{"formula": "In2S3", "sg": "R-3c", "xc": "GGA-PBEsol", "remark": "without LO-TO splitting", "highest-frequency Γ mode without LO–TO splitting [cm^-1]": 334, "expt.": "In2S3 (tetragonal defect spinel, I41/amd): highest zone-centre phonon = 367 cm⁻¹ (Raman scattering)"}
{"formula": "Ga2PAs", "sg": "R-3m", "xc": "GGA-PBEsol", "remark": "without LO-TO splitting", "highest-frequency Γ mode without LO–TO splitting [cm^-1]": 210}
{"formula": "β-ClCs", "xc": "GGA-PBEsol", "remark": "without LO-TO splitting", "highest-frequency Γ mode without LO–TO splitting [cm^-1]": 98, "expt.": "ClCs (Pm-3m): highest zone-centre phonon = 101 cm⁻¹ (film, far-infrared transmission)"}
{"formula": "CrB-type BNi", "case": "+2% biaxial strain in the (001) plane", "xc": "r²SCAN", "remark": "without LO-TO splitting", "highest-frequency Γ mode without LO–TO splitting [cm^-1]": 803}
{"formula": "Cu2La", "sg": "P6/mmm, hexagonal", "case": "at 2.5 GPa", "xc": "optB88-vdW", "remark": "without LO-TO splitting", "highest-frequency Γ mode without LO–TO splitting [cm^-1]": 211}
{"formula": "C2Ca", "sg": "I4/mmm, tetragonal", "case": "+1.6% biaxial strain in the (100) plane", "xc": "PET-OMAD-S (machine-learned potential)", "remark": "without LO-TO splitting", "highest-frequency Γ mode without LO–TO splitting [cm^-1]": 1842, "expt.": "unstrained C2Ca (I4/mmm): highest zone-centre phonon = 1864 cm⁻¹ (powder, Raman at room temperature)"}
{"formula": "NbTa", "sg": "Pm-3m, cubic", "xc": "MACE-MPA-0 (machine-learned potential)", "remark": "without LO-TO splitting", "highest-frequency Γ mode without LO–TO splitting [cm^-1]": 182}
{"formula": "Cu2HgNi", "sg": "P4/mmm, tetragonal", "xc": "PET-OMAD-S (machine-learned potential)", "remark": "without LO-TO splitting", "highest-frequency Γ mode without LO–TO splitting [cm^-1]": 222}